Calculated properties

Crystal	Space group	System	Functional	Remark	Result	experiment
Mo3WTe8	Imm2	+1.5% biaxial strain in the (010) plane	rev-vdW-DF2	-	harmonic average of the effective mass of holes over crystal directions 1.317 m_0; strain-induced change in total energy 5.071 meV atom⁻¹; ⟨σ∥⟩ (tension positive) 2.154 GPa	-
cubic NbC	-	+1.12% shear, axes [110] and [001]	HSE06	-	calculated band-gap energy 0.0 eV	unstrained NbC (Fm-3m): band gap = 0 eV (a metal, no gap)
Zr6CN4O	C2	+1.5% biaxial strain parallel to (001)	HSE06	-	DOS near EF (about ±0.4 eV) 0.243 states/eV per atom; strain-induced change in total energy 8.003 meV atom⁻¹; ⟨σ∥⟩ (tension positive) 6.924 GPa	-
NbMo2Se4Te2	P-6m2	-	r2SCAN+D3(BJ)	doubtful	DOS near EF (about ±0.2 eV) 0.252 states/eV per atom; largest single-site spin moment (m_max) 0.382 Bohr magnetons	-
SnGe4Si7	P3m1	-1.5% biaxial strain parallel to (0001)	PBEsol	-	atomic volume 22 Å³ per atom	-
Pt2Pd5	C2/m	-	MACE-MPA-0 (machine-learned potential)	-	E_f 0.0 eV per atom	-
Ir4PtNi	Pm	-	r2SCAN	-	DOS near EF (about ±0.4 eV) 1.247 states/eV per atom; spin polarization near the Fermi level -11.71 %; largest single-site spin moment (m_max) 0.940 Bohr magnetons	-
Nb3TaVN5	Cm	+1% biaxial strain in the (001) plane	PET-OMAD-S (machine-learned potential)	-	strain-induced change in total energy 3.713 meV atom⁻¹; ⟨σ∥⟩ (tension positive) 5.829 GPa	-
Fe5Sn	P-3m1	-4.5% biaxial strain parallel to (0001)	WC	-	DOS near EF (about ±0.2 eV) 0.785 states/eV per atom; spin polarization near the Fermi level -21.39 %; largest single-site spin moment (m_max) 2.328 Bohr magnetons	-
Ti2ZrRuN4	P-6m2	-	HSE06	-	DOS near EF (about ±0.2 eV) 0.575 states/eV per atom	-
Ni4Ag5Cu	P4/mmm	-	r2SCAN	-	magnetic moment per atom 0.2 Bohr magnetons per atom	-
LuNiGa2	Cmcm	-	PBEsol	doubtful: the average over energy may be far from the value at the Fermi level itself, and can even change the other way	DOS near EF (about ±0.2 eV) 0.377 states/eV per atom	-
Mg2ZnS2Se	Cmc21	-	r2SCAN	-	average electron effective mass 0.23 m_0	-
K2SI3Br3	Fmm2	+2.4% biaxial (001) strain at constant perpendicular cell length	PBEsol	doubtful	harmonic average of the effective mass of holes over crystal directions 0.763 m_0	-
HfZrSi2O8	Cm	-	r2SCAN+rVV10	doubtful: it includes the strain energy of another functional's geometry	E_f -3.3 eV per atom	-
AgAu3Ga4O8	R-3m	using the AgAu3In4O8 cell parameters	HSE06	-	calculated band-gap energy 0.8 eV	-
C3H9ClSi	P21/m	+2% biaxial strain in the (100) plane	SG4	-	average electron effective mass 0.57 m_0	-
Li2MnCl4	I-4	-	PBEsol	-	E_f -1.5 eV per atom	-
LaAu	Pnma	-	HSE06	doubtful: it includes the strain energy of another functional's geometry	E_f -0.8 eV per atom	-
Sr3MoO6	C2/m	under 5 GPa pressure	HSE06	-	calculated band-gap energy 3.7 eV	-
CdTe	P42/mnm	+3.38% shear, axes [001] and [110]	MVS	-	average electron effective mass 0.18 m_0	unstrained CdTe (zincblende, F-43m): electron mass = 0.1 m_e (300 K)
Ga3AlBAs5	R3m	-	PET-OMAD-S (machine-learned potential)	-	single-crystal elastic constant C44 36.43 GPa; Poisson's ratio from the Hill-averaged bulk and shear moduli 0.266; Vickers hardness predicted by an empirical model 6.178 GPa; longitudinal wave velocity of the polycrystalline aggregate 5.093 km/s; transverse sound velocity vt of the polycrystalline aggregate 2.877 km/s; θD from the mean sound velocity 346.0 K	-
Ag2CdZrSSe3	Amm2	-	HSE06	-	calculated Eg^dir 1.950 eV	-
BaAu2AlGa	Pmm2	+1.2% shear, axes [010] and [001]	r2SCAN	-	DOS near EF (about ±0.2 eV) 0.558 states/eV per atom; strain-induced change in total energy 0.291 meV atom⁻¹; shear component of the stress tensor 0.321 GPa	-
Ru4Co4Si3Ge	Pm	-	PET-OMat-S (machine-learned potential)	-	E_f -0.3 eV per atom	-
FeAu	Pm-3m	-	LDA	not the ground state; doubtful	average Fermi velocity 2.508 10⁵ m/s	-
YCuAlGa	Cmc21	-	WC	-	DOS near EF (about ±0.2 eV) 0.418 states/eV per atom	-
AlSiSb	P3m1	+1.5% biaxial strain parallel to (11-20)	MACE-MPA-0 (machine-learned potential)	-	strain-induced change in total energy 3.862 meV atom⁻¹; ⟨σ∥⟩ (tension positive) 1.529 GPa	-
Mg3Cd2Zn3O8	Cm	-	SevenNet-0 (machine-learned potential)	without LO-TO splitting	ω_max(Γ) 573 cm-1	-
Cr3Re4	I4/mmm	+1.5% shear, axes [100] and [001]	MACE-MPA-0 (machine-learned potential)	-	strain-induced change in total energy 1.104 meV atom⁻¹; shear component of the stress tensor 1.740 GPa	-
Rb2VF4	I4/mmm	moments aligned ↑↑↓	HLE17	-	magnetic moment per atom 0.1 Bohr magnetons per atom	-
MgInN	P4/nmm	-	LDA	-	E_f -0.6 eV per atom	-